Calculated properties

Within DFT-HSE06, zinc tantalum oxide (ZnTaO₃) (P1̄, No. 2) is found to have a calculated direct band gap of 2.95 eV.
Within DFT-HSE06, sodium indium tungsten oxide (NaInW₂O₈) (P2/c, No. 13) is found to have a calculated direct band gap of 4.82 eV.
Within DFT-HSE06, breyite (CaSiO3) (P-1) is found to have a calculated direct band gap of 6.59 eV.
Within DFT-HSE06, potassium mercury selenide (K₂HgSe₂) (I4/mmm, No. 139) is found to have a calculated direct band gap of 2.64 eV.
Cd₃Se₂S (Cc, No. 9) was studied in DFT-HSE06, where its calculated direct band gap equals 1.69 eV and its calculated band gap with SOC equals 1.59 eV.
Within DFT-HSE06, Li₂NaAsO₄ (Pmn2₁, No. 31) is found to have a calculated direct band gap of 6.30 eV and a calculated band gap with SOC of 6.15 eV.
Within DFT-HSE06, calcium lead tin telluride (Ca₂PbSnTe₄) (R3̄m, No. 166) is found to have a calculated direct band gap of 1.74 eV, a ρ_calc of 5.71 g/cm3 and an energy relative to the most stable decomposition products of 37 meV atom⁻¹.
Within DFT-HSE06, ilmenite-type MgSnO3 (R-3) is found to have a calculated direct band gap of 4.73 eV.
Within r2SCAN+D4, SO2 (Aea2) is found to have a calculated direct band gap of 3.60 eV.
Within HSEsol, Cs3NaPb4 (Cmcm) is found to have a calculated direct band gap of 1.12 eV, a calculated band gap with SOC of 0.76 eV and a ρ_calc of 5.96 g/cm3.
scandium vanadium oxide (Sc₄V₂O₉) (P3̄c1, No. 165) was studied in r2SCANh, where its calculated direct band gap equals 1.95 eV, its ρ_calc equals 4.24 g/cm3 and its energy relative to the most stable decomposition products equals 47 meV atom⁻¹.
copper zinc gallium telluride (CuZn₂GaTe₄) (I4̄2m, No. 121) was studied in DFT-HSE06, where its calculated direct band gap equals 1.77 eV.
cadmium phosphide (CdP₂) (Pna2₁, No. 33) was studied in DFT-HSE06, where its calculated direct band gap equals 2.43 eV and its calculated band gap with SOC equals 2.11 eV. As measured, CdP2 (P43212) has a band gap of 2.06 eV (single crystal, 300 K). As measured, CdP2 (phase not stated) has a band gap of 1.93 eV (approximate).
potassium lead chloride (K₂PbCl₄) (Pbam, No. 55) was studied in DFT-HSE06, where its calculated direct band gap equals 4.73 eV.
Rb2Sr3I8 (R-3m) was studied in DFT-HSE06, where its calculated direct band gap equals 5.05 eV.
Within DFT-HSE06, Sr4N2IBr (R-3m) is found to have a calculated direct band gap of 2.91 eV.